Computed values

BEEF-vdW predicts that the Ti-Ag-Cu compound TiAgCu (space group I4mm, no. 107) has a net moment of 0.18 μB/atom.
HSE predicts that the cadmium mercury manganese telluride CdHgMn2Te4 (space group P3m1, no. 156) (fixed CdHgZn2Te4 cell) has a mean distance to the nearest neighbour of 2.744 Å and a mean distance from the Mn site to its 4 nearest neighbours of 2.728 Å.
r2SCANh predicts that SnSi5 (space group I-4m2) (+2.4% uniaxial strain along [110]) has a theoretical band gap of 0.82 eV.
r2SCAN+SOC gives Cs2ThSnS4 (space group P2/m) a mean electron mass of 0.67 m_e.
GGA-PBEsol gives ZrRuRhGa (space group F-43m) (remark: doubtful) an electron-phonon coupling constant λ of 0.035 and an electrons' mean free path at 300 K of 60.85 nm.
GGA-PBEsol gives the V-Ru compound V2Ru (space group I4/mmm, no. 139) (remark: without LO-TO splitting) a top optical phonon of 358 cm-1.
HSE predicts that the Ni-Au-Cu-Sn compound Ni4AuCuSn2 (space group Amm2, no. 38) has a theoretical band gap of 0.00 eV.
HISS predicts that In4PAs2Sb (space group P-42m) has a theoretical band gap of 0.56 eV.
M08-HX gives SrCu2SiS3Se (space group P1) (+1.6% biaxial strain in the (001) plane) a theoretical band gap of 4.96 eV.
AM05 predicts that the Au-In compound Au2In (space group I4/mmm, no. 139) has an elastic constant C13 of 104.9 GPa, an elastic constant C33 of 232.9 GPa, an elastic constant C44 of 23.57 GPa, a Poisson's ratio (Hill average) of 0.420, a longitudinal speed of sound in a polycrystal of 3.004 km/s and a transverse speed of sound in a polycrystal of 1.117 km/s.
r²SCAN predicts that CaSbNO2 (space group Ima2, no. 46) has a theoretical band gap of 1.02 eV.
GGA-PBEsol gives the strontium platinum hydride SrPtH4 (space group Immm, no. 71) a mean electron mass of 0.26 m_e.
GGA-PBEsol predicts that the barium gallium oxide Ba3GaO5 (space group I4/mcm, no. 140) has a volume of 16.7 Å³/atom.
PBEsol+DMFT predicts that the Ti-Co-Al compound TiCo2Al2 (space group I4/mmm, no. 139) (4 GPa) has a largest lasting moment of a d shell in the paramagnet of 0.536 μB, a largest instantaneous moment of a d shell of 1.661 μB and a mass enhancement of the quasiparticles of 1.835.
Experiment gives unstrained C (Fd-3m) a volume of 5.67 Å³/atom (303 K, diffraction). r²SCAN predicts that C (space group Fd-3m) (+2.4% uniaxial strain along [111]) has a volume of 5.8 Å³/atom.
Experimentally, unstrained LiO (P63/mmc) has a volume of 8.47 Å³/atom (diffraction). PBEsol+D3(BJ) predicts that the lithium oxide LiO (space group P42/mnm, no. 136) (under biaxial strain of -3% in the (001) plane) (remark: doubtful: it relaxed to a cell whose proportions differ from the given one's by over 8%) has a volume of 8.8 Å³/atom.